Simulation summary

With PBE, we obtain for ordered RuGe0.5Si0.5 (space group #4) a shortest nearest-neighbor distance of 2.410 Å.

With PBEsol, we obtain for a neutral Si vacancy in Y3Si2I (space group P-3m1) (24-atom cell) a density of states N(E) averaged over approximately E_F ± 0.4 eV of 0.400 states/eV per atom.

With LDA, we obtain for a neutral Sb vacancy (site 2 of 2) in CdSb2TiS6 (space group R3) (30-atom cell, from the pure elements) (remark: doubtful: it includes the strain energy of another functional's geometry) an E_form of 2.46 eV.

Calculations on Co1 Lu1 Se1 Te1 (space group #156) with LDA yield a density of states N(E) averaged over approximately E_F ± 0.2 eV of 0.713 states/eV per atom and a Fermi velocity averaged over the Fermi surface of 3.331 10⁵ m/s.

With r²SCAN, we obtain for a (110) slab of 3C-GaP (7.7 Å film) an IP of 5.60 eV. Experiment gives it an ionisation energy of 6.01 eV ((110) face).

Calculations on ordered Hf0.5Zr0.5O2 (space group #4) with HSE06@PBE yield a calculated band-gap energy of 5.98 eV.

With PBE+D3(BJ), we obtain for a sheet of Mo2 S6 W1 (space group #8) (2 layers) a cleavage energy E_cl of 0.56 J/m².

Calculations on CsRbTeSe4 (space group Cm) with HSE06@PBE yield a calculated largest eigenvalue gap in the neighborhood of the Fermi level of 1.691 eV and a calculated occupied-unoccupied gap of 1.691 eV.

With rev-vdW-DF2, we obtain for Rh2 Ti1 W1 (space group #123) (remark: doubtful: it includes the strain energy of another functional's geometry) an E_form of -0.40 eV per atom.

Calculations on C3 Ta1 V2 (space group #71) with PBE yield an atomic volume of 9.8 Å³ per atom.

Calculations on a (001) film of F1 Li1 (about 10 Å thick, with Na for the outermost Li) with HSE06@PBE yield a calculated band-gap energy of 7.51 eV.

With PBEsol, we obtain for RhPd (space group P4/mmm) an E_form of 0.11 eV per atom.